First-principles data

RbNaIn2O4 in P2/m / r2SCAN / total magnetic moment per atom: 0.0 μB per atom
BaIn2Te4 in #66 / HSE06 / computed energy gap: 1.7 eV
NaBH4S4 in #82 / r2SCAN / enthalpy of formation: -0.5 eV/atom
Fe9N8 in R3m / r2SCAN / calculated density: 5.52 g/cm^3 / E_coh per atom: 4.77 eV/atom
Ag2ZrSe3 in #12 / HSE06 / computed energy gap: 1.1 eV
Cs3Mo6Se7 in #38 / r2SCAN / largest local moment: 0.41 μ_B / magnetization: 0.01 T / absolute spin polarisation at the Fermi level: 88 %
MgGe2Se3 in #164 / r2SCAN / total magnetic moment per atom: 0.0 μB per atom
Rb2NiPdF6 in I4/mmm / r2SCAN+U / mean atomic volume: 15 Å³ per atom
BaAg2TiSe4 in #13 / PBEsol / total magnetic moment per atom: 0.0 μB per atom
MgMnGe in P4/nmm / r2SCAN+rVV10 / largest local moment: 3.55 μ_B / magnetization: 0.00 T / absolute spin polarisation at the Fermi level: 0.0 % / energy advantage of parallel spin alignment over the best alternative arrangement: -149 meV per magnetic atom; vs experiment: ordered moment = 2.9 μB (powder, for Mn, 2 K, neutron diffraction)
Cs2SrVI6 in #14 / PBE / total magnetic moment per atom: 0.0 μB per atom
Co2O(PO4) in P4122, transition: Néel / r2SCAN+U fit to orders / MFA antiferromagnetic transition temperature T_N by energy-mapping analysis: 565 K / paramagnetic Curie temperature θp by total-energy mapping of magnetic orders: -396 K / magnon bandwidth W from a fit to the energies of magnetic configurations: 94 meV / magnon velocity from energy mapping: 26.0 km/s
yttrium oxybromide in #59 / rev-vdW-DF2 / mean atomic volume: 24 Å³ per atom
HfTa2B6 in #12 / PBE / enthalpy of formation: -0.8 eV/atom
In3Sb2As in #119 / r2SCAN+rVV10 / total magnetic moment per atom: 0.0 μB per atom
NaSrN in #189 / r2SCAN / shear modulus μ: 30 GPa / Young's modulus (Y): 76 GPa
ScPtGe in #62 / r2SCAN / calculated density: 9.88 g/cm^3 / energy above the convex hull of competing phases: 31 meV atom⁻¹ / E_coh per atom: 5.65 eV/atom / N(EF): 0.41 per eV per atom
Li4CaEuSi2 in R-3m / r2SCAN+rVV10 / largest local moment: 6.81 μ_B / magnetization: 0.57 T / absolute spin polarisation at the Fermi level: 90 % / energy advantage of parallel spin alignment over the best alternative arrangement: 5 meV per magnetic atom
laihunite (Fe3Si2O8) / r2SCAN / calculated density: 4.14 g/cm^3 / energy above the convex hull of competing phases: 88 meV atom⁻¹ / E_coh per atom: 5.73 eV/atom; vs experiment: density = 4.09 g/cm³ (laihunite)
La2Os7 in R-3m, no spin / r2SCAN / enthalpy of formation: 0.2 eV/atom
GdCu3S3 in #148 / r2SCAN / mean atomic volume: 18 Å³ per atom
BaPd4Ge4 in #97 / r2SCAN / calculated density: 7.86 g/cm^3 / E_coh per atom: 4.31 eV/atom / N(EF): 0.257 per eV per atom
LaPtSn in #109 / r2SCAN / enthalpy of formation: -1.1 eV/atom
Mn2TeO6 in P312 / r2SCAN+U / mean atomic volume: 11 Å³ per atom